Calculated properties

According to HSE06+D3(BJ), ordered Ta0.75Nb0.25Se2 in No. 166 has a calculated band-gap energy of 0.00 eV.

According to PBEsol, NbVS5 in No. 62 has a volumetric mass density of 2.392 g/cc, an avg. NN distance r_NN of 2.175 Å, a lattice parameter along the a axis of 14.66 Å, a b of 6.762 Å, a c lattice constant of 8.518 Å and an average S-site bond length (first coordination sphere) of 2.209 Å.

According to TASK, Sr4AsSe2I in No. 10 has a hole effective mass (harmonic mean over directions) of 0.659 m_0.

At the v2-sregTM level, Ba2RuTlO6 in No. 225 (at the lattice parameters of Ba2RuAlO6) shows a maximum atom-resolved spin moment of 1.920 Bohr magnetons.

According to PBE0, CaCdAl8O14 in C2 has a bulk modulus B of 131 GPa.

According to BEEF-vdW, HfNbPtS6 in No. 156 has an average volume per atom of 22.3 Å3/atom.

At the PBEsol level, ordered LiCdBr0.5Cl2.5 in No. 1 shows a transverse elastic wave velocity in the polycrystal of 1.885 km/s and a Debye temperature (elastic) of 225.2 K.

According to r2SCAN, CoPt2Ni in No. 123 has an average volume per atom of 13.3 Å3/atom.

At the HISS level, NaBZrO4 in No. 82 shows an average electron effective mass of 0.68 m_0.

At the r2SCAN level, Au6TeO6 in No. 148 shows a volumetric mass density of 11.63 g/cc, an avg. NN distance r_NN of 2.026 Å, a lattice parameter along the a axis of 10.37 Å, a c lattice constant of 6.466 Å and a mean Au-site bond distance (CN = 2) of 2.095 Å.

According to HSE06, Ti6PdSb in No. 200 (remark: doubtful: it includes the strain energy of another functional's geometry) has a formation energy from the elements of -0.40 eV/atom.

At the PBEsol level, IrCu2 in Immm shows a near-Fermi-level density of states (DOS, window half-width ≈ 0.2 eV) of 0.688 states/eV per atom, a mean Fermi velocity ⟨v_F⟩ of 4.640 10⁵ m/s, a Voigt–Reuss–Hill shear modulus of 67.90 GPa, a modulus of elasticity (Hill average) of 185.2 GPa, a free-carrier plasma energy averaged over all directions of 6.161 eV and a directionally averaged resistivity–mean free path product of 7.538 10⁻¹⁶ Ω m².

At the PET-OMat-S (machine-learned potential) level, InGa2NAs2 in No. 8 shows a Debye temperature (elastic) of 313.9 K.

At the r2SCAN level, BaAgPO4 in No. 82 (remark: without LO-TO splitting) shows an ω_max(Γ) of 1005 cm⁻¹.

According to MACE-MPA-0 (machine-learned potential), Ba3HfZr2O9 in P-3m1 has a single-crystal elastic constant C44 of 95.87 GPa, a Poisson's ratio (Voigt–Reuss–Hill average) of 0.256, a longitudinal sound velocity v_l (polycrystalline) of 6.382 km/s, a transverse elastic wave velocity in the polycrystal of 3.656 km/s and a Debye temperature (elastic) of 487.8 K.

At the r2SCAN level, ordered NbW0.5Mo0.5C2 in No. 8 shows a lattice parameter along the a axis of 7.635 Å, a b of 2.982 Å, a c lattice constant of 7.747 Å, a volumetric mass density of 9.721 g/cc, an avg. NN distance r_NN of 2.195 Å and a conventional unit cell angle β of 95.71 °.

At the LDA level, Ta2NbIr in No. 131 (remark: doubtful: it includes the strain energy of another functional's geometry) shows a formation energy from the elements of -0.44 eV/atom.

According to PET-OMAD-S (machine-learned potential), CsZnInCl6 in P312 has a bulk modulus B of 18 GPa.

According to r2SCAN, cubic perovskite BaMoO3 in No. 221 (ε_[001] = -0.5%, uniaxial) has a near-Fermi-level density of states (DOS, window half-width ≈ 0.2 eV) of 0.381 states/eV per atom, a strain energy of 0.142 meV per atom and a uniaxial tensile stress (negative in compression) of -0.922 GPa.

According to r2SCAN, MgZn4S5 in I-4 has a static ε_r of 8.1.

According to GW (G₀W₀@r2SCAN), ordered Cs0.5Rb0.5HBr2 in No. 97 (at the lattice parameters of CsRbH2Cl4) has a calculated lowest direct bandgap of 7.049 eV.

According to optB88-vdW, CaPd5Si in No. 123 has a near-Fermi-level density of states (DOS, window half-width ≈ 0.2 eV) of 0.318 states/eV per atom.

At the PBEsol level, LuZrGe4 in Pm (remark: doubtful: it relaxed to a cell whose proportions differ from the given one's by over 8%) shows a Debye temperature (elastic) of 367.0 K.

At the PET-OMat-S (machine-learned potential) level, NaCuSe in No. 194 (remark: without LO-TO splitting) shows an ω_max(Γ) of 198 cm⁻¹.

At the PBEsol level, Ti4ZnAlN2 in No. 187 shows a wavenumber of the lowest-lying optical phonon at the Brillouin zone centre (negative if imaginary) of 96.72 cm⁻¹, an ab-plane electron-phonon resistivity at 300 K of 33.41 μΩ·cm, a phonon-induced electrical resistivity in the c direction at 300 K of 75.62 μΩ·cm, an electron-phonon coupling constant λ of 0.230 and an electron mean free path at 300 K of 7.267 nm.

At the r2SCAN+SOC level, RhPt2Ge2 in No. 164 shows an average volume per atom of 16.5 Å3/atom.

At the GLLB-SC level, GaAl2N3 in No. 156 (ε_[0001] = -1%, uniaxial) shows a calculated band-gap energy of 4.94 eV. In experiments on GaAl2N3 (alloy, P63mc), the band gap is 4.87 eV (film, optical transmittance and reflectance).

At the PBEsol level, La2Sc4InGa5 in I4/mmm shows a formation energy from the elements of -0.59 eV/atom.

At the rev-vdW-DF2 level, ordered Mg0.25Zn0.75SiAs2 in No. 1 (remark: doubtful: it includes the strain energy of another functional's geometry) shows a formation energy from the elements of -0.17 eV/atom.

According to LDA, MnIrPtAu in Pmmm (remark: not the ground state) has a calculated band-gap energy of 0.00 eV.

At the r2SCAN+rVV10 level, Ta2AgPdAl2 in No. 12 shows an average volume per atom of 15.7 Å3/atom.

According to r2SCAN+D3(BJ), 1T-platinum diselenide in No. 164 (remark: without LO-TO splitting) has an ω_max(Γ) of 228 cm⁻¹.